First-principles data

With r²SCAN, we obtain for CuSc2Se4 (Fd-3m) a volume of 23 Å³ per atom.
With r²SCAN, we obtain for Sc6Co2Si (Immm) a volume of 19 Å³ per atom.
Calculations on Ba3In2O5Cl2 (I4/mmm) with r²SCAN yield a volume of 19 Å³ per atom. Experimentally, it has a volume of 18.64 Å³/atom (diffraction).
Calculations on In2Ge2O7 (Fd-3m) with r²SCAN yield a volume of 10 Å³ per atom. In the lab, In2Ge2O7 (C2/m) shows a volume of 12.54 Å³/atom (diffraction).
With r²SCAN, we obtain for FeSi2 (iron disilicide) (Cmce) a volume of 12 Å³ per atom. In the lab, it shows a volume of 12.54 Å³/atom (diffraction).
Calculations on Co7NiSi16 (Fm-3m) with r²SCAN yield a volume of 13 Å³ per atom.
With r²SCAN, we obtain for ZrTa3C4 (Pm-3m) a volume of 12 Å³ per atom.
With r²SCAN, we obtain for Mg2TaN3 (Cmc2_1) a volume of 13 Å³ per atom.